[GGA-PBE] Al2Ga2P3As in Amm2, (1+1) SL: crystal density = 3.484 g/cm³, average nearest-neighbor distance = 2.394 Å, lattice parameter a = 3.936 Å, b-axis lattice constant = 7.871 Å, c lattice constant = 11.12 Å, average distance between Ga and its 4 nearest neighbours = 2.413 Å
[r²SCAN] SrPdPt in P-4m2, (2+2) SL: crystal density = 10.71 g/cm³, average nearest-neighbor distance = 2.924 Å, lattice parameter a = 5.547 Å, c lattice constant = 7.846 Å, average distance between Pt and its 6 nearest neighbours = 2.773 Å, average distance between Pd and its 6 nearest neighbours = 2.775 Å
[r²SCAN+D3(BJ)] Zr2S2SeTe in Cm: crystal density = 4.878 g/cm³, average nearest-neighbor distance = 2.638 Å, lattice parameter a = 25.96 Å, b-axis lattice constant = 3.748 Å, c lattice constant = 6.526 Å, β (conventional cell) = 103.7 °
[GGA-PBEsol] Sn2SiGeC4 in P-4m2, 2 + 2 superlattice: crystal density = 6.009 g/cm³, average nearest-neighbor distance = 2.013 Å, lattice parameter a = 3.344 Å, c lattice constant = 19.08 Å, average distance between Si and its 4 nearest neighbours = 1.939 Å, average distance between Ge and its 4 nearest neighbours = 1.999 Å
[GGA-PBE] AlGaP2 in P-4m2, (3+3) SL: crystal density = 3.158 g/cm³, average nearest-neighbor distance = 2.383 Å, lattice parameter a = 3.895 Å, c lattice constant = 16.50 Å, average distance between Ga and its 4 nearest neighbours = 2.385 Å, average distance between Al and its 4 nearest neighbours = 2.383 Å
[PBE+D3(BJ)] MoWSe2Te2 in P-6m2, (1+1) SL: crystal density = 8.766 g/cm³, average nearest-neighbor distance = 2.630 Å, lattice parameter a = 3.388 Å, c lattice constant = 13.21 Å, average distance between W and its 6 nearest neighbours = 2.709 Å, average distance between Mo and its 6 nearest neighbours = 2.552 Å
[GGA-PBEsol] BST50 (BaSrTi2O6) in P4/mmm, (1+1) SL: crystal density = 5.651 g/cm³, average nearest-neighbor distance = 2.131 Å, lattice parameter a = 5.576 Å, c lattice constant = 3.937 Å, average distance between Ba and its 12 nearest neighbours = 2.801 Å, average distance between Sr and its 12 nearest neighbours = 2.773 Å
[GGA-PBEsol] InGaSeS in P2_1, (2+2) SL: crystal density = 5.502 g/cm³, average nearest-neighbor distance = 2.484 Å, lattice parameter a = 7.781 Å, b-axis lattice constant = 4.390 Å, c lattice constant = 10.45 Å, β (conventional cell) = 90.01 °
[GGA-PBEsol] AgAuYTlO4 in P3m1, 1 + 1 superlattice: crystal density = 8.481 g/cm³, average nearest-neighbor distance = 2.084 Å, lattice parameter a = 3.482 Å, c lattice constant = 12.34 Å, average distance between Y and its 6 nearest neighbours = 2.256 Å, average distance between Tl and its 6 nearest neighbours = 2.295 Å
[PBE+D3(BJ)] zirconium tetrachloride (ZrCl4) in P2/c: crystal density = 2.841 g/cm³, average nearest-neighbor distance = 2.392 Å, lattice parameter a = 6.297 Å, b-axis lattice constant = 7.373 Å, c lattice constant = 6.194 Å, β (conventional cell) = 108.7 °; vs experimental value: density = 2.803 g/cm³ (monoclinic, 288 K), a = 6.361, b = 7.407, c = 6.256 Å (X-ray diffraction, on the paper's own axes)
[GGA-PBEsol] Bi2ScAlO6 in R3m, 1 + 1 superlattice: crystal density = 7.703 g/cm³, average nearest-neighbor distance = 1.984 Å, lattice parameter a = 5.564 Å, c lattice constant = 14.13 Å, average distance between Al and its 6 nearest neighbours = 1.919 Å, average distance between Sc and its 6 nearest neighbours = 2.089 Å
[GGA-PBEsol] cubic lanthanum titanium trioxide in Pm-3m: crystal density = 6.537 g/cm³, average nearest-neighbor distance = 2.115 Å, lattice parameter a = 3.907 Å, average distance between Ti and its 6 nearest neighbours = 1.954 Å; vs experimental value: a = 3.92 Å (diffraction)
[GGA-PBEsol] Ga4N2AsP in P2_1, (2+2) SL: crystal density = 5.441 g/cm³, average nearest-neighbor distance = 2.068 Å, lattice parameter a = 6.247 Å, b-axis lattice constant = 5.747 Å, c lattice constant = 7.018 Å, β (conventional cell) = 90.03 °
[GGA-PBE] Ag5CuInSn in Pm, 2 + 2 superlattice: crystal density = 9.403 g/cm³, average nearest-neighbor distance = 2.915 Å, lattice parameter a = 5.167 Å, b-axis lattice constant = 5.990 Å, c lattice constant = 9.544 Å, β (conventional cell) = 90.07 °
[GGA-PBEsol] InGaAlAs3 in Pc, (2+2) SL: crystal density = 4.917 g/cm³, average nearest-neighbor distance = 2.482 Å, lattice parameter a = 10.05 Å, b-axis lattice constant = 8.240 Å, c lattice constant = 7.114 Å, β (conventional cell) = 90.06 °
[r²SCAN] NaLiSb2Se4 in Pmm2, (1+1) SL: crystal density = 4.950 g/cm³, lattice parameter a = 4.052 Å, b-axis lattice constant = 5.753 Å, c lattice constant = 8.479 Å, average distance between Li and its 6 nearest neighbours = 2.940 Å, average distance between Na and its 6 nearest neighbours = 2.961 Å
[GGA-PBE] Be8Cu2MgCd in P-4m2, (2+2) SL: crystal density = 4.486 g/cm³, average nearest-neighbor distance = 2.318 Å, lattice parameter a = 4.432 Å, c lattice constant = 12.66 Å, average distance between Cd and its 16 nearest neighbours = 2.649 Å, average distance between Mg and its 16 nearest neighbours = 2.627 Å
[PBE+D3(BJ)] WS2 in P63/mmc: crystal density = 7.873 g/cm³, average nearest-neighbor distance = 2.407 Å, lattice parameter a = 3.154 Å, c lattice constant = 12.14 Å, average distance between S and its 3 nearest neighbours = 2.407 Å; vs experimental value: density = 7.5 g/cm³ (hexagonal, 298 K), a = 3.15, c = 12.27 Å (2H)
[r²SCAN] InAl3P4 in Amm2: crystal density = 3.060 g/cm³, average nearest-neighbor distance = 2.386 Å, lattice parameter a = 3.943 Å, b-axis lattice constant = 7.890 Å, c lattice constant = 11.15 Å, average distance between P and its 4 nearest neighbours = 2.416 Å
[GGA-PBEsol] CoPdNi in P3m1: crystal density = 10.34 g/cm³, average nearest-neighbor distance = 2.469 Å, lattice parameter a = 2.590 Å, c lattice constant = 6.197 Å, average distance between Pd and its 12 nearest neighbours = 2.606 Å
[GGA-PBE] FeCoNi in Pmc2_1, (2+2) SL: crystal density = 8.624 g/cm³, average nearest-neighbor distance = 2.479 Å, lattice parameter a = 12.28 Å, b-axis lattice constant = 5.034 Å, c lattice constant = 4.324 Å, average distance between Co and its 12 nearest neighbours = 2.503 Å
[r²SCAN] ZnPbHg2S2Te2 in P3m1, (3+3) SL: crystal density = 6.705 g/cm³, average nearest-neighbor distance = 2.635 Å, lattice parameter a = 4.290 Å, c lattice constant = 46.28 Å, average Zn nearest-neighbor distance = 2.361 Å, average Pb nearest-neighbor distance = 3.030 Å
[GGA-PBE] HfTiCN in C2/m, (1+1) SL: crystal density = 9.435 g/cm³, average nearest-neighbor distance = 2.171 Å, lattice parameter a = 10.48 Å, b-axis lattice constant = 3.153 Å, c lattice constant = 5.460 Å, β (conventional cell) = 100.1 °
[GGA-PBEsol] AgCu2Sn in P3m1: crystal density = 8.984 g/cm³, average nearest-neighbor distance = 2.586 Å, lattice parameter a = 3.000 Å, c lattice constant = 8.388 Å, average distance between Sn and its 12 nearest neighbours = 2.944 Å
[GGA-PBE] Ta2Nb4C3N3 in Pm, (1+1) SL: crystal density = 9.993 g/cm³, average nearest-neighbor distance = 2.241 Å, lattice parameter a = 5.938 Å, b-axis lattice constant = 3.012 Å, c lattice constant = 7.745 Å, β (conventional cell) = 103.2 °
[GGA-PBEsol] In2Ga4AsPSb4 in P3m1, 1 + 1 superlattice: crystal density = 5.449 g/cm³, average nearest-neighbor distance = 2.556 Å, lattice parameter a = 4.295 Å, c lattice constant = 21.01 Å, average distance between As and its 4 nearest neighbours = 2.589 Å, average distance between P and its 4 nearest neighbours = 2.539 Å
[GGA-PBE] Mo2NiAg in Pmm2: crystal density = 9.985 g/cm³, average nearest-neighbor distance = 2.665 Å, lattice parameter a = 2.685 Å, b-axis lattice constant = 4.442 Å, c lattice constant = 4.999 Å, average distance between Ni and its 12 nearest neighbours = 2.759 Å
[GGA-PBEsol] IrPtNi2GeSi3 in Pm, (2+2) SL: crystal density = 10.19 g/cm³, average nearest-neighbor distance = 2.343 Å, lattice parameter a = 5.888 Å, b-axis lattice constant = 3.408 Å, c lattice constant = 10.74 Å, β (conventional cell) = 90.16 °
[GGA-PBE] SiGe in I-4m2, (3+3) SL: crystal density = 3.783 g/cm³, average nearest-neighbor distance = 2.418 Å, lattice parameter a = 3.978 Å, c lattice constant = 16.76 Å, average distance between Si and its 4 nearest neighbours = 2.406 Å, average distance between Ge and its 4 nearest neighbours = 2.455 Å
[GGA-PBE] Al2SbAs in Pca2_1, (2+2) SL: crystal density = 3.911 g/cm³, average nearest-neighbor distance = 2.538 Å, lattice parameter a = 7.280 Å, b-axis lattice constant = 8.449 Å, c lattice constant = 6.921 Å, average distance between Sb and its 4 nearest neighbours = 2.675 Å
[GGA-PBE] ZrTiN2 in P-3m1, (2+2) SL: crystal density = 6.362 g/cm³, average nearest-neighbor distance = 2.209 Å, lattice parameter a = 3.075 Å, c lattice constant = 10.65 Å, average distance between Zr and its 6 nearest neighbours = 2.260 Å, average distance between Ti and its 6 nearest neighbours = 2.179 Å
[GGA-PBEsol] MgSeO in R3m: crystal density = 4.080 g/cm³, average nearest-neighbor distance = 2.120 Å, lattice parameter a = 3.209 Å, c lattice constant = 16.33 Å, average Se nearest-neighbor distance = 2.569 Å